Calculated properties

Crystal	Symmetry	System	Method	Volume per atom [Å³/atom]	experiment
NiS2	P2_1/c, monoclinic	-	r2SCAN+rVV10	16.5	NiS2 (Pa-3): volume 15.32 Å³/atom (295 K, diffraction)
AgC2N3	P3_121, trigonal	-	r2SCAN+rVV10	13.3	AgC2N3 (Pnma): volume 14.53 Å³/atom (diffraction)
In0.25Dy0.75TaO4	P2/c	random alloy	r2SCAN meta-GGA	12.3	-
MnOF2	P21/c	-	r2SCAN meta-GGA	12.8	-
pyrochlore Gd2Ru2O7	-	-	r2SCAN meta-GGA	12.2	-
Y3ScO6	Ia-3, cubic	-	r2SCAN meta-GGA	14.2	-
MnNb3Se6	P6_322, hexagonal	-	r2SCAN meta-GGA	21.0	-
Sr3NiRhO6	R-3c, rhombohedral	-	r2SCAN meta-GGA	13.3	-
In6W0.5Te0.5O12	R-3, rhombohedral	randomly mixed alloy	r2SCAN meta-GGA	12.3	-
Y0.75Zr0.25B2	P6/mmm	random alloy	r2SCAN meta-GGA	11.6	-
Cu2SiSe2.688S0.312	Cc, monoclinic	randomly mixed alloy	r2SCAN meta-GGA	20.3	-
Co2Fe0.5Zr0.5Al	Fm-3m	random alloy	r2SCAN meta-GGA	12.6	-
Na2Mg2NiH6	Pnma, orthorhombic	-	r2SCAN meta-GGA	11.5	volume 11.89 Å³/atom (293 K, diffraction)
CuPt2S4	P2/m, monoclinic	-	r2SCAN meta-GGA	17.9	-
NiSeO3	C2/m	-	r2SCAN+U+rVV10	12.9	-
GeSSe (Se fraction 0.625)	Pnma, orthorhombic	randomly mixed alloy	r2SCAN+rVV10	22.8	-
Hf0.5Np0.5N	Fm-3m, cubic	randomly mixed alloy	r2SCAN meta-GGA	13.2	-
Mo0.75V0.25O2	P42/mnm	random alloy	r2SCAN+U	11.1	-
Sr2V0.75Sn0.25O4	I4/mmm, tetragonal	randomly mixed alloy	r2SCAN+U	13.7	-
Cu2Zn0.75Mg0.25SiS4	Pmn21	random alloy	r2SCAN meta-GGA	18.1	-
(Nb0.9375Mo0.0625)2O5	C2/c, monoclinic	randomly mixed alloy	r2SCAN meta-GGA	12.0	-
SrAg2MnV2O8	C2/c	-	r2SCAN+U	13.5	volume 13.45 Å³/atom (diffraction)
GaPAs (As fraction 0.75)	P6_3mc, hexagonal	randomly mixed alloy	r2SCAN meta-GGA	22.1	-
Cu5Sn2Te7	C2	-	r2SCAN+rVV10	27.6	-